Calculated properties

compound; space group; case; theory; remark; result; expt.
Pt2Si; I4/mmm; +3.6% biaxial strain in the (110) plane; MACE-MPA-0 (machine-learned potential); doubtful; lowest optical phonon at the zone centre (negative if imaginary) 120.5 cm⁻¹; -
AlN3ScY; P3m1; -; MACE-MPA-0 (machine-learned potential); -; energy of formation -1.50 eV/atom; -
Ti3Cu2Ru; Pmmn; -; MACE-MPA-0 (machine-learned potential); -; "shear modulus (Hill average) 57.56 GPa; Young's modulus (Hill average) 151.7 GPa; Poisson's ratio (Hill average) 0.317; longitudinal speed of sound in a polycrystal 5.521 km/s; transverse speed of sound in a polycrystal 2.856 km/s; elastic Debye temperature 389.6 K"; -
C4CoEu2; Ibam; -; PBE+U; -; net moment 1.98 μB/atom; -
In2AlP2As; P3m1; -; GFN1-xTB (tight binding); -; "shear modulus (Hill average) 21.12 GPa; Young's modulus (Hill average) 57.12 GPa; elastic constant C11 99.66 GPa; elastic constant C12 54.46 GPa; elastic constant C13 43.92 GPa; elastic constant C33 96.93 GPa"; -
ordered In0.5Ga0.5P0.625As0.375; Cm; uniaxial strain ε = +0.8% along [010]; DFT-PBE; doubtful: the gap is so narrow that the bands may be inverted; hole mass (harmonic mean over directions) 0.063 m_e; -
alpha-caesium chloride; Pm-3m; -; SevenNet-0 (machine-learned potential); -; bulk modulus 13 GPa; bulk modulus 18.2 GPa (CsCl type, 300 K, adiabatic)
LuO14Sc5Ta2; C2; -; DFT-PBEsol; -; "lattice constant a 10.01 Å; lattice constant b 7.139 Å; lattice constant c 7.155 Å; density 6.403 g/cm³; mean distance to the nearest neighbour 2.020 Å; β of the conventional cell 90.52 °"; -
ordered Sc0.5Al0.5BN2; P-42m; -; DFT-PBEsol; -; bulk modulus 236 GPa; -
ordered In0.25Ga0.25Al0.5Sb; P1; P1 ordering, 58% unlike pairs; revTPSS; -; hole mass (harmonic mean over directions) 0.087 m_e; -
LaMn4Zn8; I4/mmm; on the lattice of LaMn4Al8; DFT-PBE; -; "density of states within about 0.4 eV of the Fermi level 0.864 states/eV per atom; spin polarisation near the Fermi level -38.19 %; largest spin moment on one atom 2.789 μB"; -
Cl2NiO2Sn; -; 2D slab, uniaxial Δa/a0 = +0.75%, with a the shortest lattice vector; HSEsol; -; largest spin moment on one atom 1.662 μB; -
BN2Sc; P4/mmm; -; DFT (LDA); -; volume 8.9 Å³/atom; -
GaS; R3m; -; PBE+D3(BJ); without LO-TO splitting; top optical phonon 359 cm-1; GaS (3-layer polytype, R3m): highest zone-centre phonon 358.7 cm⁻¹ (nanostructure, Raman)
ordered Cd0.5Zn0.5Se0.5Te0.5; P3m1; uniaxial strain ε = +0.8% along [11-20]; HSE06@PBE; -; calculated smallest direct gap 1.534 eV; -
AgCl2Na; P3m1; -; PET-MAD-S 1.6 (machine-learned potential); -; volume 21.8 Å³/atom; -
FeMnO2; I4_1/amd; -; DFT-PBE; doubtful; energy of formation -0.97 eV/atom; -
ordered Sn0.5Ge0.5Se; -; 2D slab, uniaxial Δa/a0 = +1%, with a the shortest lattice vector; DFT-HSE06; doubtful: the k-points may have missed a band edge, or a crossing of bands; calculated band gap 1.61 eV; -
tungsten(IV) sulfide; -; 2D slab, isotropic in-plane strain of +2%; DFT-HSE06; -; calculated smallest direct gap 2.006 eV; -
magnesium metasilicate; R3c; -; DFT-PBE; -; static permittivity 14.0; MgSiO3 (phase not stated): static permittivity 6 (ceramic, at 1 MHz)
indium mononitride; Fm-3m; in the YN lattice; WC; doubtful; density of states within about 0.2 eV of the Fermi level 0.102 states/eV per atom; -
Ru2B3; P63/mmc; +1% biaxial strain in the (0001) plane, other dimensions held; DFT-PBEsol; -; "mean distance to the nearest neighbour 2.055 Å; shortest distance from B to its first shell of neighbours 1.862 Å; longest distance from B to its first shell of neighbours 2.193 Å"; -
AuHO2; -; 2D slab, uniaxial Δa/a0 = +1.5%, with a the shortest lattice vector; PBE0@PBE; doubtful; electron affinity 4.36 eV; -
ordered Na0.5Li2.5As; P3m1; -; DFT-PBEsol; -; "density 2.466 g/cm³; mean distance to the nearest neighbour 2.601 Å; lattice constant a 4.430 Å; lattice constant c 8.223 Å; mean distance from the As site to its 11 nearest neighbours 2.778 Å"; -